formula, space group, expt., functional, local spin moment on Cr [Bohr magnetons]
Cr, Im-3m, "ordered moment = 0.59 μB (bcc, spin-density-wave antiferromagnet, for Cr)", r2SCANh, 3.02
chromium(II) chloride, "Pnnm, No. 58", "ordered moment = 3.86 μB (distorted rutile, for Cr)", AM05, 3.26